Computed values

Na$_3$CaYSe$_4$ (space group P$\bar{4}$3m) | SevenNet-l3i5 (machine-learned potential) | G$_{VRH}$ 11.34 GPa | Young's modulus (Voigt–Reuss–Hill average) 30.40 GPa | elastic stiffness constant C$_{11}$ 46.24 GPa | elastic stiffness constant C$_{12}$ 24.34 GPa | elastic stiffness constant C$_{44}$ 11.61 GPa | ν (Hill average) 0.340
Hf$_2$CoNi$_3$Si$_4$ (space group C222) | PET-OMat-S (machine-learned potential) | G$_{VRH}$ 73.97 GPa | Young's modulus (Voigt–Reuss–Hill average) 194.8 GPa
ScRuAl$_2$O$_6$ (space group R3) | PET-OMat-S (machine-learned potential) | G$_{VRH}$ 80.63 GPa | Young's modulus (Voigt–Reuss–Hill average) 212.4 GPa | elastic stiffness constant C$_{11}$ 335.4 GPa | elastic stiffness constant C$_{12}$ 175.8 GPa | elastic stiffness constant C$_{13}$ 119.1 GPa | elastic stiffness constant C$_{33}$ 269.3 GPa
RuRhCo$_2$ (space group R$\bar{3}$m) | MACE-MPA-0 (machine-learned potential) | G$_{VRH}$ 128.0 GPa | Young's modulus (Voigt–Reuss–Hill average) 324.1 GPa | elastic stiffness constant C$_{11}$ 454.2 GPa | elastic stiffness constant C$_{12}$ 170.0 GPa | elastic stiffness constant C$_{13}$ 115.0 GPa | elastic stiffness constant C$_{33}$ 384.6 GPa
TiRuCN (space group R3m) | PET-OMAD-S (machine-learned potential) | G$_{VRH}$ 78.31 GPa | Young's modulus (Voigt–Reuss–Hill average) 213.4 GPa | elastic stiffness constant C$_{11}$ 500.5 GPa | elastic stiffness constant C$_{12}$ 205.3 GPa | elastic stiffness constant C$_{13}$ 151.3 GPa | elastic stiffness constant C$_{33}$ 358.3 GPa
Pb5STe4 (space group C2/m) | MACE-MPA-0 (machine-learned potential) | G$_{VRH}$ 20.83 GPa | Young's modulus (Voigt–Reuss–Hill average) 53.14 GPa | ν (Hill average) 0.275 | longitudinal sound velocity v$_l$ (polycrystalline) 2.940 km s⁻¹ | transverse wave speed c$_T$ in a polycrystalline solid 1.637 km s⁻¹ | Θ$_D$ (elastic) 168.0 K
IrAgCu$_4$ (space group Pm) | SevenNet-l3i5 (machine-learned potential) | G$_{VRH}$ 41.08 GPa | Young's modulus (Voigt–Reuss–Hill average) 113.5 GPa
Li$_2$TlPb (space group Fm$\bar{3}$m) | DFT (PBEsol) | G$_{VRH}$ 13.60 GPa | Young's modulus (Voigt–Reuss–Hill average) 36.01 GPa | elastic stiffness constant C$_{11}$ 43.63 GPa | elastic stiffness constant C$_{12}$ 29.39 GPa | elastic stiffness constant C$_{44}$ 20.93 GPa | ν (Hill average) 0.324
lead titanate (PbTiO$_3$) (space group Pm$\bar{3}$m), 20 GPa | DFT (PBE) | G$_{VRH}$ 120.2 GPa | Young's modulus (Voigt–Reuss–Hill average) 312.0 GPa | elastic stiffness constant C$_{11}$ 431.8 GPa | elastic stiffness constant C$_{12}$ 170.7 GPa | elastic stiffness constant C$_{44}$ 113.7 GPa; vs observed: PbTiO3 (P4mm) at ambient pressure: Young's modulus = 81 GPa (298 K); PbTiO3 (cubic paraelectric, Pm-3m) at ambient pressure: C11 = 234 GPa (783 K), C44 = 62 GPa (783 K)
awaruite (Ni$_3$Fe) | MACE-MPA-0 (machine-learned potential) | G$_{VRH}$ 103.2 GPa | Young's modulus (Voigt–Reuss–Hill average) 266.5 GPa | elastic stiffness constant C$_{11}$ 307.8 GPa | elastic stiffness constant C$_{12}$ 164.3 GPa | elastic stiffness constant C$_{44}$ 131.7 GPa | ν (Hill average) 0.291; vs observed: C11 = 250.8 GPa (rectangular parallelepiped resonance), C12 = 148 GPa (298 K), C44 = 123 GPa (rectangular parallelepiped resonance)
wurtzite aluminum arsenide (space group P6$_3$mc) | PET-OMat-S (machine-learned potential) | G$_{VRH}$ 40.36 GPa | Young's modulus (Voigt–Reuss–Hill average) 100.8 GPa | elastic stiffness constant C$_{11}$ 126.2 GPa | elastic stiffness constant C$_{12}$ 45.31 GPa | elastic stiffness constant C$_{13}$ 30.14 GPa | elastic stiffness constant C$_{33}$ 139.3 GPa; vs observed: AlAs (F-43m): shear modulus = 44 GPa, Young's modulus = 116 GPa
HgCdSSe (space group P3m1) | Stillinger-Weber (force field) | G$_{VRH}$ 27.85 GPa | Young's modulus (Voigt–Reuss–Hill average) 72.24 GPa | elastic stiffness constant C$_{11}$ 99.75 GPa | elastic stiffness constant C$_{12}$ 42.66 GPa | elastic stiffness constant C$_{13}$ 36.98 GPa | elastic stiffness constant C$_{33}$ 101.1 GPa
VTaNb2N4 (space group P4/mmm) | SevenNet-0 (machine-learned potential) | G$_{VRH}$ 33.51 GPa | Young's modulus (Voigt–Reuss–Hill average) 95.23 GPa | elastic stiffness constant C$_{11}$ 430.6 GPa | elastic stiffness constant C$_{12}$ 377.2 GPa | elastic stiffness constant C$_{13}$ 224.1 GPa | elastic stiffness constant C$_{33}$ 152.6 GPa
cadmium aluminum selenide (CdAl$_2$Se$_4$) (space group Fd$\bar{3}$m), lattice parameters set to CdCr$_2$Se$_4$ values | PET-OMat-S (machine-learned potential) | G$_{VRH}$ 27.04 GPa | Young's modulus (Voigt–Reuss–Hill average) 71.95 GPa | elastic stiffness constant C$_{11}$ 87.52 GPa | elastic stiffness constant C$_{12}$ 62.36 GPa | elastic stiffness constant C$_{44}$ 44.85 GPa | ν (Hill average) 0.331
cobalt (Co) (space group Fm$\bar{3}$m) | MACE-MPA-0 (machine-learned potential) | G$_{VRH}$ 105.5 GPa | Young's modulus (Voigt–Reuss–Hill average) 270.4 GPa | elastic stiffness constant C$_{11}$ 292.8 GPa | elastic stiffness constant C$_{12}$ 162.9 GPa | elastic stiffness constant C$_{44}$ 146.1 GPa; vs observed: Young's modulus = 199.7 GPa (β (fcc), 298 K), C11 = 225 GPa (298 K), C12 = 160 GPa (298 K), C44 = 92 GPa (298 K); Co (P63/mmc): shear modulus = 76.3 GPa
W$_2$MoCrN$_4$ (space group P$\bar{3}$m1) | DFT (PBEsol) (remark: doubtful) | G$_{VRH}$ 243.5 GPa | Young's modulus (Voigt–Reuss–Hill average) 603.7 GPa | elastic stiffness constant C$_{11}$ 678.5 GPa | elastic stiffness constant C$_{12}$ 225.0 GPa | elastic stiffness constant C$_{13}$ 218.0 GPa | elastic stiffness constant C$_{33}$ 805.0 GPa
PbGeSi$_{14}$ (space group P$\bar{4}$m2) | GFN1-xTB (tight binding) | G$_{VRH}$ 38.27 GPa | Young's modulus (Voigt–Reuss–Hill average) 98.18 GPa | elastic stiffness constant C$_{11}$ 128.6 GPa | elastic stiffness constant C$_{12}$ 41.44 GPa | elastic stiffness constant C$_{13}$ 56.03 GPa | elastic stiffness constant C$_{33}$ 113.5 GPa
half-Heusler TiNiGe (space group F-43m) | MACE-MPA-0+D3(BJ) (machine-learned potential) | G$_{VRH}$ 70.50 GPa | Young's modulus (Voigt–Reuss–Hill average) 182.7 GPa | elastic stiffness constant C$_{11}$ 227.4 GPa | elastic stiffness constant C$_{12}$ 109.9 GPa | elastic stiffness constant C$_{44}$ 79.63 GPa | ν (Hill average) 0.296
In$_8$P$_3$NAs$_4$ (space group R3m) | MACE-MPA-0 (machine-learned potential) | G$_{VRH}$ 23.59 GPa | Young's modulus (Voigt–Reuss–Hill average) 62.59 GPa | elastic stiffness constant C$_{11}$ 98.31 GPa | elastic stiffness constant C$_{12}$ 43.53 GPa | elastic stiffness constant C$_{13}$ 37.91 GPa | elastic stiffness constant C$_{33}$ 105.4 GPa
Fe$_2$CoPd (space group Cmmm) | EAM (force field) | G$_{VRH}$ 50.08 GPa | Young's modulus (Voigt–Reuss–Hill average) 135.9 GPa | ν (Hill average) 0.356 | longitudinal sound velocity v$_l$ (polycrystalline) 4.943 km s⁻¹ | transverse wave speed c$_T$ in a polycrystalline solid 2.335 km s⁻¹ | Θ$_D$ (elastic) 336.9 K
rock salt lead sulfide | DFT-LDA | G$_{VRH}$ 37.58 GPa | Young's modulus (Voigt–Reuss–Hill average) 94.59 GPa | elastic stiffness constant C$_{11}$ 164.4 GPa | elastic stiffness constant C$_{12}$ 15.74 GPa | elastic stiffness constant C$_{44}$ 22.90 GPa | ν (Hill average) 0.259; vs observed: shear modulus = 34.3 GPa (isotropic-solid value), Young's modulus = 84 GPa (cubic, 293 K, polycrystal average from single-crystal data), C11 = 127 GPa (rock salt, 300 K), C12 = 29.8 GPa (cubic), C44 = 25 GPa (galena, single crystal, 298 K), Poisson's ratio = 0.27 (polycrystal)
Hf$_3$Ta$_2$NbC$_6$ (space group C2/m) | PET-MAD-S 1.6 (machine-learned potential) | G$_{VRH}$ 161.9 GPa | Young's modulus (Voigt–Reuss–Hill average) 397.4 GPa
TiCoGe$_2$Si$_2$ (space group R3m) | MACE-MPA-0 (machine-learned potential) | G$_{VRH}$ 56.70 GPa | Young's modulus (Voigt–Reuss–Hill average) 146.1 GPa | elastic stiffness constant C$_{11}$ 161.4 GPa | elastic stiffness constant C$_{12}$ 85.44 GPa | elastic stiffness constant C$_{13}$ 80.99 GPa | elastic stiffness constant C$_{33}$ 228.1 GPa
ScGaN$_2$ (space group P4/mmm) | PET-OMAD-S (machine-learned potential) | G$_{VRH}$ 151.1 GPa | Young's modulus (Voigt–Reuss–Hill average) 368.4 GPa | elastic stiffness constant C$_{11}$ 462.0 GPa | elastic stiffness constant C$_{12}$ 57.29 GPa | elastic stiffness constant C$_{13}$ 140.9 GPa | elastic stiffness constant C$_{33}$ 363.8 GPa
CoCu$_2$ (space group Fm$\bar{3}$m) | PET-OMat-S (machine-learned potential) | G$_{VRH}$ 11.12 GPa | Young's modulus (Voigt–Reuss–Hill average) 32.26 GPa | elastic stiffness constant C$_{11}$ 117.2 GPa | elastic stiffness constant C$_{12}$ 102.9 GPa | elastic stiffness constant C$_{44}$ 14.96 GPa | ν (Hill average) 0.450
Zn$_2$SnSiO$_6$ (space group P2$_1$/c) | SevenNet-0 (machine-learned potential) | G$_{VRH}$ 93.86 GPa | Young's modulus (Voigt–Reuss–Hill average) 243.1 GPa | ν (Hill average) 0.295 | longitudinal sound velocity v$_l$ (polycrystalline) 7.197 km s⁻¹ | transverse wave speed c$_T$ in a polycrystalline solid 3.880 km s⁻¹ | Θ$_D$ (elastic) 599.5 K
Mg$_4$Ga$_2$O$_7$ (space group P6$_3$/mmc) | SevenNet-l3i5 (machine-learned potential) | G$_{VRH}$ 47.76 GPa | Young's modulus (Voigt–Reuss–Hill average) 128.2 GPa | elastic stiffness constant C$_{11}$ 201.1 GPa | elastic stiffness constant C$_{12}$ 128.7 GPa | elastic stiffness constant C$_{13}$ 83.22 GPa | elastic stiffness constant C$_{33}$ 227.8 GPa
V$_2$WTa (space group Fm$\bar{3}$m) | PET-OMat-S (machine-learned potential) | G$_{VRH}$ 29.02 GPa | Young's modulus (Voigt–Reuss–Hill average) 83.06 GPa | elastic stiffness constant C$_{11}$ 259.6 GPa | elastic stiffness constant C$_{12}$ 171.0 GPa | elastic stiffness constant C$_{44}$ 21.73 GPa | ν (Hill average) 0.431
LaAl$_3$O$_6$ (space group R3), lattice parameters set to InAl$_3$O$_6$ values | DFT (PBE) | G$_{VRH}$ 120.0 GPa | Young's modulus (Voigt–Reuss–Hill average) 307.2 GPa | elastic stiffness constant C$_{11}$ 449.8 GPa | elastic stiffness constant C$_{12}$ 160.7 GPa | elastic stiffness constant C$_{13}$ 121.5 GPa
In3Ga3P4Sb2 (space group Cm) | PET-MAD-S 1.6+D3(BJ) (machine-learned potential) | G$_{VRH}$ 33.14 GPa | Young's modulus (Voigt–Reuss–Hill average) 84.66 GPa | ν (Hill average) 0.277 | Vickers hardness H$_V$ from an empirical formula 5.004 GPa | longitudinal sound velocity v$_l$ (polycrystalline) 4.616 km s⁻¹ | transverse wave speed c$_T$ in a polycrystalline solid 2.562 km s⁻¹
FeCo$_2$Pd (space group P2/m) | SevenNet-l3i5 (machine-learned potential) | G$_{VRH}$ 72.05 GPa | Young's modulus (Voigt–Reuss–Hill average) 192.8 GPa | ν (Hill average) 0.338 | longitudinal sound velocity v$_l$ (polycrystalline) 5.637 km s⁻¹ | transverse wave speed c$_T$ in a polycrystalline solid 2.789 km s⁻¹ | Θ$_D$ (elastic) 401.0 K
HgMn$_3$S$_2$Te$_2$ (space group P3m1) | PET-OMat-S (machine-learned potential) | G$_{VRH}$ 11.98 GPa | Young's modulus (Voigt–Reuss–Hill average) 32.71 GPa | elastic stiffness constant C$_{11}$ 55.46 GPa | elastic stiffness constant C$_{12}$ 30.49 GPa | elastic stiffness constant C$_{13}$ 32.07 GPa | elastic stiffness constant C$_{33}$ 66.33 GPa